HISS run on Cd2FeHgTe4 (space group Pmm2), uniaxially strained by +0.75% along [010] finished: calculated VBM–CBM gap = 1.82 eV
HSE06 hybrid DFT run on rock-salt HgS (space group Fm-3m) finished: calculated VBM–CBM gap = 0.00 eV; vs experimental value: HgS (P3221): band gap 2.27 eV (roughly, an optical gap, at an unstated temperature)
DFT (PBEsol) run on Ru2Sb3 (space group R-3c), with the lattice vectors of Fe2Sb3 finished: calculated VBM–CBM gap = 0.00 eV
evGW@r2SCAN run on SiC2N4 (space group Pn-3m), +1.2% isotropic strain within the (111) plane (remark: doubtful: the step to a band edge, which was taken from another method's bands, may not hold here) finished: calculated VBM–CBM gap = 7.12 eV
DFT (PBEsol) run on Au5AgSb (space group P4/mmm) finished: calculated VBM–CBM gap = 0.00 eV
r2SCAN+SOC run on Au2Pb5 (space group R-3m), under 0.5 GPa finished: calculated VBM–CBM gap = 0.00 eV
HSE06 hybrid DFT run on MgHf5 (space group P-62m), with the lattice vectors of MgAg5 finished: calculated VBM–CBM gap = 0.00 eV
DFT (PBEsol) run on ordered Mg0.5Cd0.25Zn0.25S (space group Cm), under 1.5 GPa finished: calculated VBM–CBM gap = 2.11 eV
DFT (PBEsol) run on TiNb2WCo2 (space group I4mm), -1.5% isotropic strain within the (001) plane finished: calculated VBM–CBM gap = 0.00 eV
DD-RSH-CAM run on SrLiP (space group P63/mmc) finished: calculated VBM–CBM gap = 2.02 eV
AM05 run on Co2IrNi3Ga2 (space group P-4m2) finished: calculated VBM–CBM gap = 0.00 eV
HSE06+D3(BJ) run on C4H9NO4Se (space group Pc), under 4.5 GPa finished: calculated VBM–CBM gap = 4.88 eV
TASK run on ZnIn2SnO6 (space group R3) finished: calculated VBM–CBM gap = 2.85 eV
HSE06 hybrid DFT run on AlCuS2 (space group R-3m), with the lattice vectors of ScCuS2 finished: calculated VBM–CBM gap = 2.74 eV; vs experimental value: unstrained AlCuS2 (chalcopyrite, I-42d): band gap 3.46 eV
mBJ run on ordered NaIn0.5Ga0.5Te2 (space group Amm2) finished: calculated VBM–CBM gap = 1.35 eV
HSE06 hybrid DFT run on LaYO3 (space group P-6m2), +0.8% isotropic strain within the (0001) plane finished: calculated VBM–CBM gap = 3.18 eV
HSE06 hybrid DFT run on CSe2 (space group Pa-3), under 3 GPa finished: calculated VBM–CBM gap = 2.64 eV
HSE06 hybrid DFT run on HfZr2Ni4Ge4 (space group Immm), uniaxially strained by +0.5% along [100] finished: calculated VBM–CBM gap = 0.00 eV
DFT (PBEsol) run on SrAg4 (space group I4/mmm), +0.8% biaxial strain in the (100) plane finished: calculated VBM–CBM gap = 0.00 eV
HSE06 hybrid DFT run on Be2Zn3S5 (space group R3m), uniaxially strained by +1.2% along [0001] finished: calculated VBM–CBM gap = 3.82 eV
vdW-DF3-opt1 run on ZrGe (space group F-43m) (remark: doubtful: the gap is so narrow that the bands may be crossed or inverted) finished: calculated VBM–CBM gap = 0.10 eV; vs experimental value: ZrGe (Pnma): band gap 0 eV (metallic, no gap)
HSE06 hybrid DFT run on TaPd2 (space group Immm) finished: calculated VBM–CBM gap = 0.00 eV
HSE12 run on Ba2ZrGeO6 (space group P4/mmm), P4/mmm atomic arrangement with 33% mixed pairs finished: calculated VBM–CBM gap = 3.99 eV
DFT (PBEsol) run on In4Te3 (space group Pnnm), -4.5% isotropic strain within the (100) plane finished: calculated VBM–CBM gap = 0.00 eV; vs experimental value: unstrained In4Te3 (In4Se3 type, orthorhombic, Pnnm): band gap 0.48 eV (direct)
vdW-DF3-opt2 run on BaCaGeS4 (space group P21/m) finished: calculated VBM–CBM gap = 2.36 eV
r2SCAN meta-GGA run on In5Al3As5Sb3 (space group R3m) finished: calculated VBM–CBM gap = 0.00 eV
HSE12s+SOC run on Nb2Ir3Ru3 (space group P-3m1) finished: calculated VBM–CBM gap = 0.00 eV
r2SCAN+D3(BJ) run on TaNb2Se6H3 (space group Cm), Cm atomic arrangement with 33% mixed pairs finished: calculated VBM–CBM gap = 1.62 eV
LC-ωPBE run on YF3 (space group P63/mmc) finished: calculated VBM–CBM gap = 15.81 eV
DFT-LDA run on Y2ZnPtO6 (space group C2/m) finished: calculated VBM–CBM gap = 1.82 eV
DFT (PBEsol) run on LaAg2InO2Se2 (space group P4mm) finished: calculated VBM–CBM gap = 0.00 eV
HSE06 hybrid DFT run on Ti2NbCo6Ni3 (space group R3m), -0.5% isotropic strain within the (11-20) plane finished: calculated VBM–CBM gap = 0.00 eV